Simulation summary

Experiment gives RuAs2 (Pnnm) a band gap of 0.8 eV. HSE03 predicts that marcasite-type RuAs<sub>2</sub> has a calculated band gap of 0.86 eV.
PBE predicts that a 2D slab of HfZrN<sub>2</sub>Cl<sub>2</sub> (remark: doubtful) has an ionization potential of 6.74 eV.
revPBE predicts that the neutral N vacancy (site 2 of 3) in Y<sub>2</sub>Sc<sub>3</sub>N<sub>5</sub> (R-3m, no. 166) (relative to the pure elements, supercell of 30 atoms) (remark: doubtful: it includes the strain energy of another functional's geometry) has a formation energy of 3.41 eV.
PBE gives Pd substituting for Ni in NiRuCuAl (F-43m, no. 216) (site fraction 1/8) a density of states within about 0.4 eV of the Fermi level of 1.030 states/eV per atom, a spin polarisation near the Fermi level of -32.25 %, a net spin moment of the cell of 6.655 μB and a largest spin moment on one atom of 0.497 μB.
Measurements on LaNbO4 (monoclinic fergusonite, C2/c) find a band gap of 4.35 eV (powder, UV-vis diffuse reflectance). HSE06@PBE predicts that tetragonal LaNbO<sub>4</sub> has a calculated band gap of 6.18 eV.
PBE gives the neutral C vacancy (site 4 of 4) in CaMgC<sub>4</sub> (Cm, no. 8) (24-atom host supercell) a mean outward shift of the defect site's first shell of neighbours of -0.808 Å and a largest shift of a host atom of 0.815 Å.
PBEsol gives the In<sub>3</sub>PSb<sub>2</sub> (11-20) surface (P3m1, no. 156) (film thickness 8.9 Å) a calculated smallest direct gap of 0.849 eV.
PET-OMat-S (machine-learned potential) predicts that In<sub>2</sub>Ga<sub>3</sub>AlSbAs<sub>5</sub> (Cm, no. 8) has a formation energy of -0.24 eV/atom.
PBE predicts that the ordered In<sub>0.5</sub>Ga<sub>0.5</sub>N (10-10) surface (R-3m, no. 166) (film thickness 4.6 Å) has a work function of 4.92 eV.
r2SCAN predicts that Zr<sub>2</sub>TiN<sub>3</sub> (P2/m, no. 10) has a density of states within about 0.4 eV of the Fermi level of 0.389 states/eV per atom.
PBE gives Zr substituting for Nb (site 3 of 3) in TaNbCN (Pm, no. 6) (site fraction 1/6) (remark: doubtful: it includes the strain energy of another functional's geometry) a substitution energy of -1.34 eV.
Experiment gives NbC (Fm-3m) a mean surface energy of 2.35 J/m². PBE gives the NbC (10-10) surface (P6<sub>3</sub>/mmc, no. 194) (film thickness 9.6 Å) a surface energy of 2.02 J/m2.